HfZrO4 (P21) by PET-OMAD-S (machine-learned potential) => volume 11.5 Å^3/atom
Zr3N2O3 (Cmcm) by PBE => longest center-to-vertex distance in the O coordination polyhedron 2.343 Å
B2 MgY by PBEsol => DOS near E_F (about ±0.2 eV) 1.257 states/eV per atom, average Fermi velocity 2.964 10⁵ m/s, melting temperature 1088 K [measured: melting point 934 °C (incongruent (peritectic decomposition))]
PbBr2 (Cmce), +1% biaxial strain in the (001) plane by rev-vdW-DF2 => lattice parameter a 4.505 Å, unit-cell edge length b 7.597 Å, lattice parameter c 12.79 Å, density 5.567 g cm⁻³, mean nearest-neighbour (NN) spacing 3.056 Å, shortest Br–neighbor distance in the first coordination shell 3.056 Å [measured: unstrained PbBr2 (Pnma): density 6.67 g/cm³ (given as specific gravity)]
AgBiO2 (P4mm), at 1.5 GPa by PBEsol (remark: without LO-TO splitting) => ω_max(Γ) 376 1/cm
YAlO3 (I4/mcm) by LDA => ΔH_f -3.69 eV atom⁻¹ [measured: YAlO3 (perovskite, Pnma): formation enthalpy -1813.4 kJ/mol, or -3.7589 eV/atom (298 K)]
D022 TaAl3 by PBEsol => volume 15.6 Å^3/atom [measured: volume 15.75 Å³/atom (293 K, diffraction)]
monoclinic ZrO2 (P21/c) by PBE => volume 12.0 Å^3/atom [measured: volume 11.74 Å³/atom (diffraction)]
Rh2Cu (I4/mcm), +1.5% biaxial strain in the (100) plane, other dimensions held by LDA => DOS near E_F (about ±0.2 eV) 1.726 states/eV per atom, spin polarization around the Fermi energy -0.30 %, largest single-site spin moment (m_max) 0.684 μ_B
GeSSe (P3m1), on the lattice of SnSSe by RPBE (remark: doubtful: the gap is so narrow that the bands may be crossed or inverted) => calculated smallest direct gap 0.276 eV
Pt2AuAg (C2/m), +1.12% shear strain between [100] and [010] by PBEsol => mean nearest-neighbour (NN) spacing 2.780 Å, shortest Au–neighbor distance in the first coordination shell 2.782 Å, longest center-to-vertex distance in the Au coordination polyhedron 2.851 Å
Mg4Te3S (Cm) by AM05 => electron effective mass m* 0.24 m_e
Cd3Hg3Se2Te4 (P3m1) by PBEsol => softest optical mode frequency at q = 0 (negative if unstable) 15.45 1/cm
MgCdZn2Se4 (Cm) by PBEsol => ΔH_f -0.76 eV atom⁻¹
ZrSiC2 (P63mc) by PBE => softest optical mode frequency at q = 0 (negative if unstable) 15.08 1/cm
Ag3Bi3AuSb (Pmm2), on the lattice of Ag3In3AuSb by PBEsol => DOS near E_F (about ±0.2 eV) 0.338 states/eV per atom